Formula & Symmetry & Case & Method & Result & experiment \\
\hline
dhcp K & - & (10$\bar{1}$0) surface, film thickness 12.2 Å & GGA-PBE & density of states within about 0.2 eV of the Fermi energy 0.801 states/eV per atom & - \\
L12-ordered Fe$_3$Pt & - & - & GGA-PBE & density of states within about 0.2 eV of the Fermi energy 1.107 states/eV per atom; spin polarisation in the vicinity of the Fermi level -63.44 %; highest spin moment of any atom 2.729 Bohr magnetons & ordered moment 2.7 μB (for Fe) \\
Ru & Fm$\bar{3}$m & (001) surface, film thickness 9.5 Å & DFT-LDA & density of states within about 0.2 eV of the Fermi energy 1.534 states/eV per atom & - \\
NiCu2Al & F-43m & (110) surface, 10.1 Å film & GGA-PBE & density of states within about 0.2 eV of the Fermi energy 0.470 states/eV per atom & - \\